Ba₄Tl₃InBiAs₃ [Cm, no. 8] by r2SCAN -> longitudinal wave velocity of the polycrystalline aggregate 2.915 km/s, vt (polycrystal) 1.649 km/s, Debye characteristic temperature from elastic data 165.9 K
rock-salt SnP [Fm-3m] by PET-OMAD-S (machine-learned potential) -> longitudinal wave velocity of the polycrystalline aggregate 4.781 km/s, vt (polycrystal) 2.701 km/s, Debye characteristic temperature from elastic data 324.6 K
rock-salt RbCl [Fm-3m] by PBEsol -> longitudinal wave velocity of the polycrystalline aggregate 3.108 km/s, vt (polycrystal) 1.710 km/s, Debye characteristic temperature from elastic data 173.4 K; vs expt.: longitudinal speed of sound = 3.077 km/s (isotropic speed), transverse speed of sound = 1.658 km/s (isotropic speed), Debye temperature = 165 K
ScNiCu [Imma, no. 74] by PBEsol -> longitudinal wave velocity of the polycrystalline aggregate 5.813 km/s, vt (polycrystal) 3.107 km/s, Debye characteristic temperature from elastic data 431.2 K
HfTiB4 [Immm] by PBEsol -> longitudinal wave velocity of the polycrystalline aggregate 8.589 km/s, vt (polycrystal) 5.611 km/s, Debye characteristic temperature from elastic data 876.7 K
Sn2Ge3Si3 [Cm] by GFN1-xTB (tight binding) -> longitudinal wave velocity of the polycrystalline aggregate 5.066 km/s, vt (polycrystal) 2.609 km/s, Debye characteristic temperature from elastic data 297.1 K
GaAl₄PAs₄ [Imm2, no. 44] by LDA -> longitudinal wave velocity of the polycrystalline aggregate 5.940 km/s, vt (polycrystal) 3.401 km/s, Debye characteristic temperature from elastic data 402.7 K
Hf₅ZrC₂ [C2/m, no. 12] by PBEsol -> longitudinal wave velocity of the polycrystalline aggregate 4.082 km/s, vt (polycrystal) 1.910 km/s, Debye characteristic temperature from elastic data 244.8 K
Na₄Be₄As₃P [Imm2, no. 44] by PBEsol -> longitudinal wave velocity of the polycrystalline aggregate 5.738 km/s, vt (polycrystal) 3.522 km/s, Debye characteristic temperature from elastic data 440.9 K
Mg₃ZnSi₂ [Pn3̄m, no. 224] by BEEF-vdW -> longitudinal wave velocity of the polycrystalline aggregate 6.370 km/s, vt (polycrystal) 3.791 km/s, Debye characteristic temperature from elastic data 456.9 K
HfZr2CN2 [Immm] by PBEsol -> longitudinal wave velocity of the polycrystalline aggregate 7.322 km/s, vt (polycrystal) 4.365 km/s, Debye characteristic temperature from elastic data 628.7 K
CuGaSn [F-43m] by SevenNet-l3i5 (machine-learned potential) -> longitudinal wave velocity of the polycrystalline aggregate 3.381 km/s, vt (polycrystal) 1.313 km/s, Debye characteristic temperature from elastic data 163.6 K
InGaAl2P2Sb2 [P2] by PET-MAD-S 1.6 (machine-learned potential) -> longitudinal wave velocity of the polycrystalline aggregate 4.822 km/s, vt (polycrystal) 2.682 km/s, Debye characteristic temperature from elastic data 300.7 K
ScPdCuZn [F-43m] by MACE-MPA-0 (machine-learned potential) -> longitudinal wave velocity of the polycrystalline aggregate 4.080 km/s, vt (polycrystal) 1.678 km/s, Debye characteristic temperature from elastic data 225.5 K
Pt3PdSi2 [C222] by PBEsol -> longitudinal wave velocity of the polycrystalline aggregate 4.743 km/s, vt (polycrystal) 2.201 km/s, Debye characteristic temperature from elastic data 297.9 K
FrCsAgAlCl₆ [F4̄3m, no. 216] by PET-MAD-S 1.6 (machine-learned potential) -> longitudinal wave velocity of the polycrystalline aggregate 3.478 km/s, vt (polycrystal) 1.907 km/s, Debye characteristic temperature from elastic data 210.9 K
TaAlCo₄ [F4̄3m, no. 216] by PET-OMat-S (machine-learned potential) -> longitudinal wave velocity of the polycrystalline aggregate 5.566 km/s, vt (polycrystal) 2.766 km/s, Debye characteristic temperature from elastic data 401.8 K
Au3NbTe4 [P-43m] by PET-MAD-S 1.6+D3(BJ) (machine-learned potential) -> longitudinal wave velocity of the polycrystalline aggregate 2.718 km/s, vt (polycrystal) 1.466 km/s, Debye characteristic temperature from elastic data 157.7 K
CaY₂Pt₂Au [I4mm, no. 107] by PBEsol -> longitudinal wave velocity of the polycrystalline aggregate 3.607 km/s, vt (polycrystal) 1.853 km/s, Debye characteristic temperature from elastic data 222.9 K
Mg3NF3 [Pm-3m] by PET-OMAD-S (machine-learned potential) -> longitudinal wave velocity of the polycrystalline aggregate 8.448 km/s, vt (polycrystal) 5.189 km/s, Debye characteristic temperature from elastic data 773.2 K
BaLaAuGa [F4̄3m, no. 216] by PET-OMat-S (machine-learned potential) -> longitudinal wave velocity of the polycrystalline aggregate 2.787 km/s, vt (polycrystal) 1.252 km/s, Debye characteristic temperature from elastic data 135.1 K
InGa₃P₂Sb₂ [C2, no. 5] by PET-OMat-S (machine-learned potential) -> longitudinal wave velocity of the polycrystalline aggregate 4.452 km/s, vt (polycrystal) 2.588 km/s, Debye characteristic temperature from elastic data 287.2 K
Li₄BaSr₃P₄ [C2/m, no. 12] by LDA -> longitudinal wave velocity of the polycrystalline aggregate 5.379 km/s, vt (polycrystal) 3.309 km/s, Debye characteristic temperature from elastic data 389.5 K
Al₄PAs₃ [Amm2, no. 38] by PBEsol -> longitudinal wave velocity of the polycrystalline aggregate 6.201 km/s, vt (polycrystal) 3.475 km/s, Debye characteristic temperature from elastic data 409.2 K